Cu₄BaAs₂ in Cmmm (under an applied pressure of 15 GPa) was studied in HSE06, where its computed E_gap equals 0.00 eV.
Within PBEsol, cubic Li3Bi in Fm-3m is found to have a heat of formation of -0.57 eV per atom. Experimentally, it has a formation enthalpy of -232.3 kJ/mol.
Within rev-vdW-DF2+SOC, Mn₃Te₄ in R-3m (remark: doubtful) is found to have a near-Fermi-level density of states (DOS, window half-width ≈ 0.2 eV) of 0.546 states/eV per atom.
Within r²SCAN, Mg₄KAs₃ in R-3m is found to have a heat of formation of -0.80 eV per atom.
CsNaZn2Sb2 in P-3m1 was studied in vdW-DF3-opt2, where its mean atomic volume equals 30.0 Å³ per atom.
Within HSE06+BSE, polar orthorhombic HfO₂ in Pca2₁ (-1% biaxial strain parallel to (001)) is found to have a binding energy of the first direct exciton of 0.551 eV and a refractive index at 589 nm including excitonic effects of 2.254. In experiments on unstrained HfO2 (phase not stated), the refractive index is 1.95 (infrared).
Ag₂BaBr₈ in I422 was studied in PBEsol, where its second-order elastic constant C11 equals 28.11 GPa, its second-order elastic constant C12 equals 15.13 GPa, its second-order elastic constant C13 equals 14.93 GPa, its second-order elastic constant C33 equals 27.38 GPa and its second-order elastic constant C44 equals -0.44 GPa.
Pd₅YGe in P4/mmm was studied in HSE06, where its near-Fermi-level density of states (DOS, window half-width ≈ 0.2 eV) equals 0.127 states/eV per atom.
Within SG4, PtCoSe₄ in P2/m (-1.5% axial strain in the [010] direction) is found to have a near-Fermi-level density of states (DOS, window half-width ≈ 0.2 eV) of 0.367 states/eV per atom.
AuAg₂RbS₂ in C2/m (-1.6% biaxial strain parallel to (010)) was studied in r2SCAN+rVV10, where its E(ε) − E(0) equals 1.349 meV/atom and its mean in-plane stress σ_∥ (positive = tensile) equals -0.524 GPa.
Within MS0, SnAuCu in I4/mmm is found to have a mean atomic volume of 17.5 Å³ per atom.
MnLiO₂ in P2/c was studied in PBEsol, where its largest atomic spin magnetic moment equals 3.105 μ_B. Experiment gives MnLiO2 (Pmmn) an ordered moment of 3.69 μB (for Mn, at 11 K, by neutron diffraction, on a powder).
Within r2SCAN+D3(BJ), MoSSe in Cm is found to have a mean atomic volume of 19.2 Å³ per atom.
Within r²SCAN, BiLi₂Rb₄Sb in Amm2 (-1.5% axial strain in the [001] direction) (remark: without LO-TO splitting) is found to have a highest phonon wavenumber at q = 0 (without LO–TO splitting) of 434 cm-1.
Within HSE06, In₃Pd₂ in P-3m1 (-1% axial strain in the [11-20] direction) is found to have a lowest optical phonon frequency at Γ (imaginary shown as negative) of 88.68 cm-1.
Within AM05, BiMg₂N₃ in Cmc2₁ (remark: doubtful) is found to have an ε_∞ (isotropic average) of 8.221 and an isotropically averaged refractive index n(λ → ∞) of 2.867.
MgSiO₃ post-perovskite (applied [010]–[100] shear of +2.25%) was studied in rigid-ion Morse (force field) (remark: without LO-TO splitting), where its highest phonon wavenumber at q = 0 (without LO–TO splitting) equals 935 cm-1. In the lab, unstrained MgSiO3 (R-3) shows a highest zone-centre phonon of 802 cm⁻¹ (powder, 293 K, Raman spectroscopy).
PdSe₂ in P2₁/c (+2% biaxial strain parallel to (001)) was studied in rVV10, where its E(ε) − E(0) equals 3.481 meV/atom and its mean in-plane stress σ_∥ (positive = tensile) equals 1.277 GPa.
SnNiF₆ in R-3 (under an applied pressure of 5 GPa) was studied in MS-PBEl, where its magnetic moment per atom equals 0.25 μB/atom.
Ru₄TiY₃ in P4/mmm was studied in LAK, where its mean atomic volume equals 19.2 Å³ per atom.
Al₃Co₄Fe in P4/mmm (in the unit cell of FeCo₄Ga₃) was studied in r²SCAN (remark: without LO-TO splitting), where its highest phonon wavenumber at q = 0 (without LO–TO splitting) equals 405 cm-1.
Within r²SCAN, Ta2Zr3 in Fmmm (on the lattice of Ta2Nb3) (remark: without LO-TO splitting) is found to have a highest phonon wavenumber at q = 0 (without LO–TO splitting) of 177 cm-1.
In₂SbGaAlAs₅ in Cm was studied in B1WC, where its computed smallest direct gap equals 1.145 eV.
Mg₂CaSb₂ in P-3m1 was studied in r²SCAN, where its unit cell dimension a equals 4.662 Å, its lattice parameter c equals 7.579 Å, its crystal density equals 3.868 g/cm^3, its average nearest-neighbour interatomic distance equals 2.933 Å and its mean interatomic distance between calcium and its 6 nearest neighbouring atoms equals 3.276 Å. In the lab, it shows a = 4.66, c = 7.58 Å (Al2CaSi2 type, X-ray diffraction) and a density of 3.95 g/cm³ (Al2CaSi2 type, direct density measurement).
Within LDA, Sr₃SSe₂ in P-3m1 is found to have a m_h* (harmonic average over directions) of 0.440 m0.
Within HSE06, Al₃GaN₃P in Cm (+3% biaxial strain parallel to (010)) is found to have a near-Fermi-level density of states (DOS, window half-width ≈ 0.2 eV) of 0.037 states/eV per atom, an E(ε) − E(0) of 21.69 meV/atom and a mean in-plane stress σ_∥ (positive = tensile) of 8.682 GPa.
Within PBEsol, Sn₂SrBaN₄ in I-4 (-0.5% axial strain in the [110] direction) (remark: doubtful) is found to have an ε(0) of 17.1.
Within PBEsol, GaCu₂Ti in P4/mmm is found to have a lowest optical phonon frequency at Γ (imaginary shown as negative) of 127.1 cm-1, a ρ_ph(300 K) in the ab plane of 34.73 μΩ cm, a ρ_ph(300 K) along c of 16.02 μΩ cm, an electron-phonon coupling strength λ of 0.499 and an electronic mean free path at T = 300 K of 3.226 nm.
rock-salt ZrN in Fm-3m (+1.5% axial strain in the [111] direction) was studied in vdW-DF3-opt1, where its mean atomic volume equals 12.0 Å³ per atom. Measurements on unstrained ZrN (Fm-3m) find a volume of 11.99 Å³/atom (diffraction).
NaAsS₂ in C2/c was studied in TASK, where its effective mass of electrons equals 0.43 m0.
Within PET-OMAD-S (machine-learned potential), Ge4Sn2S4TeSe in Cm is found to have an incompressibility of 42 GPa.
CuMo₂B₂ in Immm was studied in PBEsol, where its computed E_gap equals 0.00 eV.